Calculated properties

hybrid DFT (HSE06) gives neutral interstitial Lu (Lu_{i}) in Fr3LuF6 (#87) (30-atom supercell) (remark: doubtful) a total spin magnetic moment of the cell of 0.259 μB and a maximum local spin moment of 0.015 μB.
DFT (r2SCAN) predicts that AuCu4Mg3Zn (#42) has a V/N of 15 Å³/atom.
PET-OMAD-S (machine-learned potential) gives D022 TaAl3 (#139) a V/N of 16 Å³/atom. When TaAl3 (I4/mmm) is measured, the volume is 15.75 Å³/atom (293 K, diffraction).
DFT (LDA) gives Bi-site Mo (MoBi) in Ca2AlBiO6 (#14) (substitution level 1/4) a total spin magnetic moment of the cell of 1 μB and a maximum local spin moment of 0.243 μB.
vdW-DF2 predicts that an ultrathin sheet of W2Mo3S4Se6 (#8) (thickness 1 layer) has a theoretical band gap of 1.6 eV.
DFT-PBEsol predicts that O-site F (FO) (site 1 of 3) in Mg3MnO4 (#47) (substitution level 1/16) has a substitutional energy of 2.1 eV.
r2SCAN+D3(BJ)-ATM predicts that RbCaCO3F (#187) has a V/N of 15 Å³/atom. Experiment gives RbCaCO3F (P-62m) a volume of 15.51 Å³/atom (293 K, diffraction).
DFT (r2SCAN) gives Ga-site Ge (GeGa) in ZnGaAsS (#160) (substitution level 1/13) (remark: doubtful) a substitutional energy of 1.9 eV.
DFT-PBEsol predicts that a thin film exposing the (110) face of Co2AlSi (roughly 8 angstroms thick, using the ordered phase's crystallographic axes, outermost aluminum atoms replaced by gallium) has a mean distance to the closest neighbouring atom of 2.351 Å, a vertical distance between the top and bottom atoms of 5.931 Å and a shortest interatomic distance between a substituted site and the remainder of the film of 2.535 Å.
DFT-PBEsol gives the neutral Ni vacancy (VNi) (10-fold site) in Ni7GaP2 (#139) (50-atom supercell, referenced to the pure elements) a formation energy of 1.1 eV.
hybrid DFT (HSE06) gives the (101) Sc5Au4In surface (#123) (13.2 Å thick film) a theoretical band gap of 0.0 eV.
DFT (LDA) predicts that HfZrAg (#123) has a DOS near EF (about ±0.2 eV) of 0.534 states/eV per atom.
hybrid DFT (HSE06) predicts that S-site O (OS) (5-fold site) in Na2PdS2 (#36) (substitution level 1/20) has a substitutional energy of 0.3 eV.
HSEsol predicts that MgScNi (#123) has a DOS near EF (about ±0.2 eV) of 0.495 states/eV per atom.
DFT (r2SCAN) predicts that the neutral Hf vacancy (VHf) in HfTa2NbC4 (#25) (32-atom supercell) has a DOS near EF (about ±0.4 eV) of 0.264 states/eV per atom.
GW (G0W0@r2SCAN) predicts that the (110) CsVCl6 surface (#216) (10.6 Å thick film) has a theoretical band gap of 4.0 eV.
DFT (r2SCAN) predicts that TiTe4 (#124) has a V/N of 30 Å³/atom.
SOGGA predicts that MoPt2Ge3 (Pmc21) has a DOS near EF (about ±0.4 eV) of 0.264 states/eV per atom.
optB86b-vdW gives the (311) Cu3Au-type PdCu3 surface (6.6 Å thick film) (remark: doubtful: it includes the strain energy of another functional's geometry) a surface energy σ of 1.9 J/m2.
DFT-PBEsol gives the (100) CaInO2Cl surface (#12) (16.2 Å thick film) an E_vac − E_CBM of 4.3 eV.
DFT-PBEsol gives neutral antisite Pt on the Au sublattice (PtAu) in Pt4PdAu (#123) (24-atom supercell) a DOS near EF (about ±0.4 eV) of 1.380 states/eV per atom.
PET-OMat-S (machine-learned potential) predicts that the (10-10) surface of WTi2O6 (P-31m) (8.6 Å film) has a surface energy σ of 1.4 J/m2.
r2SCAN+D3(BJ) gives Mo2V2S7Se (#1) a DOS near EF (about ±0.4 eV) of 0.514 states/eV per atom.
hybrid DFT (HSE06) gives Ti-site Si (SiTi) in Ti2Ag (#139) (substitution level 1/18) a DOS near EF (about ±0.4 eV) of 0.475 states/eV per atom.